At the HSE level, Ge2Sn7C in R3m shows a mean atomic volume of 28.6 Å3/atom.
At the GFN1-xTB (tight binding) level, PbGe₅Si₂ in Pmm2 shows a mean atomic volume of 25.6 Å3/atom.
At the DFT-LDA level, Y₂S₂Te in Immm shows a mean atomic volume of 28.1 Å3/atom.
According to mBEEF, Zn₂BeS₂Te in P3m1 has a mean atomic volume of 20.8 Å3/atom.
According to HSE12, CIN in R3m (at 3 GPa) has a calculated energy band gap of 5.67 eV.
At the TASK level, MgZnO2 in P-4m2 (-4.5% biaxial strain in the (001) plane) shows a calculated energy band gap of 3.20 eV. When MgZnO2 (alloy, P63mc) is measured, the band gap is 4.5 eV (film).
According to GGA-PBEsol, ordered Ga₀.₅Al₀.₅N in P4/mmm (remark: without LO-TO splitting) has a highest phonon wavenumber at q = 0 (without LO–TO splitting) of 642 cm^-1.
At the mBEEF level, Ti₃MgN in Pm-3m (on the lattice of MgZr3N) shows an electronic density of states near the Fermi level (within about 0.2 eV) of 0.908 states/eV per atom.
According to r2SCAN+D3(BJ), Rb₂K₂SeSO₆ in P3m1 has a frequency of the highest optical mode at Γ in the computed cell of 965.5 cm^-1.
According to GGA-PBEsol, Ga₂Bi₂SrO₇ in R32 (remark: without LO-TO splitting) has a highest phonon wavenumber at q = 0 (without LO–TO splitting) of 811 cm^-1.
According to HSE, Ba2LiO2Br in R-3m (on the lattice of Sr2LiO2Br) has a calculated energy band gap of 4.55 eV.
According to GGA-PBEsol, Rb2Li2SrP2 in R-3m has a c44 of 0.46 GPa and a Poisson's ratio (Hill) of 0.208.
At the SevenNet-0 (machine-learned potential) level, InVTiHfC in Pmmm shows a mean atomic volume of 15.5 Å3/atom.
At the AM05+SOC level, B19 AuTi martensite shows a calculated energy band gap of 0.00 eV.
At the HSE level, LuSb₂O₄Cl in P4/mmm (+2.4% biaxial strain in the (100) plane, other dimensions held) shows a calculated Eg^dir of 2.516 eV.
According to HISS+SOC, cadmium germanium phosphide chalcopyrite has a calculated Eg^dir of 2.082 eV. Experiment gives it a band gap of 1.8 eV (0 K).
At the r²SCAN level, Na₃Fr₂BrCl₄ in Cm shows a mean atomic volume of 32.1 Å3/atom.
According to r2SCAN+rVV10, Pb₂SnO₄ in P1 (+4.5% biaxial strain in the (001) plane, other dimensions held) has a lowest optical phonon frequency at Γ (imaginary shown as negative) of 48.75 cm^-1.
At the HSE level, SnGe₂Si₆C in Cm shows a conduction-band effective mass of 0.27 m_e.
At the r²SCAN level, Cr3Si in Pm-3n (-3% biaxial strain in the (111) plane, other dimensions held) shows an electronic density of states near the Fermi level (within about 0.2 eV) of 0.598 states/eV per atom and an average in-plane stress (tensile positive) of -22.34 GPa.
At the r2SCAN+D3(BJ) level, SnTiCu₂O₆ in Pmm2 (remark: not the ground state) shows a lowest optical phonon frequency at Γ (imaginary shown as negative) of -92.74 cm^-1.
According to r2SCAN+D3(BJ), SnIn₂MgO₆ in P-3m1 has a conduction-band effective mass of 0.18 m_e.
According to MS-B86bl, titanium nitride has an electronic density of states near the Fermi level (within about 0.2 eV) of 0.405 states/eV per atom and a mean Fermi speed of 7.371 10⁵ m/s.
According to EAM (force field), PtTa₃ in Pm-3n has a mean atomic volume of 18.1 Å3/atom.
At the HSE level, Ba3P2O8 in R-3m shows a calculated Eg^dir of 7.028 eV.
According to DFT-LDA, GePb₅C₂ in P3m1 has a mean atomic volume of 23.7 Å3/atom.
At the HSE level, Mn3ZnS2Te2 in Pm shows a lattice parameter a of 7.230 Å, a cell parameter along the b axis of 4.216 Å, a lattice constant c of 13.97 Å, a crystallographic density Dx of 4.357 g/cm³, a mean distance to the closest neighbouring atom of 2.481 Å and an angle β between the conventional lattice vectors a and c of 100.5 °.
According to r²SCAN, Be₂CaPAs in I4mm has a lowest optical phonon frequency at Γ (imaginary shown as negative) of 98.67 cm^-1.
According to MACE-MPA-0 (machine-learned potential), GaCd₂LiO₄ in I-42m has a Voigt–Reuss–Hill shear modulus of 28.54 GPa, a VRH-averaged elastic modulus E of 76.34 GPa, a c11 of 96.86 GPa, a c12 of 59.82 GPa, a c13 of 72.20 GPa and a c33 of 108.3 GPa.
According to r²SCAN, Cd₆SSe₄Te in P3m1 has a lowest optical phonon frequency at Γ (imaginary shown as negative) of 20.15 cm^-1, a lattice thermal conductivity (κxx + κyy + κzz)/3 at 300 K of 4.175 W m-1 K-1, a lattice contribution to the thermal conductivity normal to the c axis at 300 K of 4.447 W m-1 K-1 and an average lattice thermal conductivity of the isotopically pure crystal at 300 K of 4.236 W m-1 K-1.
According to r²SCAN, Pt₃Nb in P6₃/mmc (on the lattice of NbIr3) has a resistivity ρ at 300 K of 40.4 uOhm cm.
According to BLYP, Cu₅Ge in C2/m has a mean atomic volume of 13.2 Å3/atom.